When LiSrCuClF5 [P1] is calculated with HSE06, the maximum zone-centre vibrational frequency of the computational cell is 483.3 cm-1, the maximum atom-resolved spin moment is 1.225 μB and the ΔH_mix relative to LiSrCuF6 (P312) and LiSrCuCl6 (P312) is 12.46 meV per atom.
We ran PET-MAD-S 1.6 (machine-learned potential) on Ga4Se5S [Cm] and found that its volume is 27.2 Å³/atom.
We ran PBEsol on Cu2Ga2SeTe3 [C2] ((001) plane strained biaxially by -2.4%) and found that its volume is 24.7 Å³/atom.
We ran PBEsol on Cu3AlGa2S6 [C2/m] (remark: doubtful) and found that its mean clamped-ion dielectric constant is 8.270 and its directionally averaged long-wavelength refractive index is 2.876.
We ran HSE06 on KLaSn2O6 [Imm2] (using the KLaTi2O6 cell parameters) and found that its calculated minimum direct energy gap is 5.062 eV.
We ran rVV10 on Hf2Pt2Se7Te [P3m1] (at 2 GPa) and found that its lowest zone-center optical phonon frequency (negative if imaginary) is 21.79 cm-1.
When Ca2SiGeO6 [Fm-3m] is calculated with r2SCAN, the volume is 9.7 Å³/atom.
We ran HSE06 on Cu3Si [Pmmm] (remark: doubtful: it includes the strain energy of another functional's geometry) and found that its formation energy is 0.03 eV per atom. In experiments on Cu3Si (phase not stated), the formation enthalpy is -13.6 kJ/mol.
We ran PBEsol on LiNaNb2O6 [Pmm2] and found that its low-frequency dielectric constant is 72.8.
We ran rev-vdW-DF2 on MgRh2In [P4/mmm] and found that its average DOS within approximately ±0.2 eV of the Fermi level is 0.361 states/eV per atom and its mean carrier speed at the Fermi energy is 6.245 10⁵ m/s.
We ran HISS on MgO2 (magnesium peroxide) [Pa-3] ((001)-plane biaxial strain: -4.5%, cell clamped out of plane) and found that its calculated energy gap is 8.31 eV. As measured, MgO2 (Pa-3) has an optical gap of 4.41 eV (nanostructure, UV-Vis absorption).
When MgHgS2 [Pmc21] is calculated with PET-OMat-S+D3(BJ) (machine-learned potential), the bulk modulus B is 58 GPa.
We ran r2SCAN on SrAuO2 [C2/m] and found that its volume is 15.9 Å³/atom.
We ran DSH on ilmenite nickel(II) titanate (remark: not the ground state) and found that its calculated energy gap is 5.17 eV.
When NiSi (nickel monosilicide) [P4/nmm] is calculated with PBEsol, the lowest zone-center optical phonon frequency (negative if imaginary) is 190.7 cm-1.
We ran PBEsol+D3 on BaSrTe2 [R-3m] (uniaxial strain ε = +1.5% along [11-20]) and found that its strain-induced change in total energy is 0.992 meV per atom and its σ (uniaxial, tension positive) is 0.569 GPa.